Simulation summary

PBE0 predicts that InGaSTe (#46) (under 1.5 GPa pressure) has a V/N of 26.1 Å³ per atom. In experiments on unstrained C4H5BrN2O (P-1), the volume is 11.53 Å³/atom (293 K, diffraction). HSE06+D3 predicts that C4H5BrN2O (#2) (biaxial ε∥ = -1%, (001) plane) has a V/N of 11.2 Å³ per atom. PBEsol predicts that LaB4C4 (P-6m2) (+2.4% biaxial strain in the (0001) plane) has a V/N of 13.3 Å³ per atom. PET-OMat-S (machine-learned potential) predicts that Fe3CoPd2Ni6 (#99) (biaxial ε∥ = +1%, (110) plane) has a V/N of 12.0 Å³ per atom. SevenNet-l3i5+D3(BJ) (machine-learned potential) predicts that C2H3AgClN (P21/m) (at 1.5 GPa) has a V/N of 12.2 Å³ per atom. In experiments on Ta3Au (Pm-3n), the volume is 17.78 Å³/atom (diffraction). LDA gives A15 Ta3Au (Pm-3n) a V/N of 16.9 Å³ per atom. r2SCAN+D3(BJ) gives Ta3ReS8 (#187) a V/N of 19.1 Å³ per atom. BEEF-vdW gives Pt3HgIn2 (P4/mmm) (+1.5% biaxial strain in the (001) plane) (remark: doubtful: it relaxed to a cell whose proportions differ from the given one's by over 8%) a V/N of 18.7 Å³ per atom. HISS predicts that SiTe2 (#205) ([111] axis strained uniaxially by +0.8%) has a V/N of 25.2 Å³ per atom. PET-OMAD-S (machine-learned potential) gives In3As2Sb (#71) a V/N of 24.2 Å³ per atom. LDA predicts that Na2BiSbO4 (#5) has a V/N of 14.5 Å³ per atom. OFR2 gives Sc2TaCo (#44) a V/N of 17.9 Å³ per atom. HSE06 predicts that YCoZn4 (#216) (under 2.5 GPa pressure) has a V/N of 15.1 Å³ per atom. HSE06 predicts that Mo7Co6 (#166) ([1-100] axis strained uniaxially by +1.5%) has a V/N of 12.7 Å³ per atom. PBEsol predicts that Co4Pt3Mn2 (C2/m) has a V/N of 12.6 Å³ per atom. optB88-vdW gives CaZn2O3 (#71) (under 5 GPa pressure) a V/N of 11.4 Å³ per atom. MACE-MPA-0 (machine-learned potential) gives Ba4CuAgAu2O8 (#139) a V/N of 18.4 Å³ per atom. In the lab, unstrained P (Cmce) shows a volume of 19.03 Å³/atom (293 K, diffraction). r2SCAN+D3(BJ) gives P (#166) ([0001] axis strained uniaxially by +1.2%) a V/N of 25.9 Å³ per atom. MS2 predicts that Ti6GaSi (#187) has a V/N of 15.6 Å³ per atom. PET-OMat-S (machine-learned potential) predicts that TaRuCo (#194) has a V/N of 13.9 Å³ per atom. r2SCAN+D3(BJ) predicts that Hf3Zr2VN6 (#156) (biaxial ε∥ = -1%, (0001) plane) has a V/N of 11.0 Å³ per atom. In the lab, unstrained ZnSe (P63mc) shows a volume of 22.39 Å³/atom (diffraction). PBEsol predicts that wurtzite ZnSe (P63mc) (-0.75% uniaxial strain along [1-100]) has a V/N of 22.3 Å³ per atom. EAM (force field) gives Ni8CuAu3 (#187) a V/N of 12.9 Å³ per atom. PBEsol gives Sc2Pd4ZnIn (R-3m) a V/N of 16.3 Å³ per atom.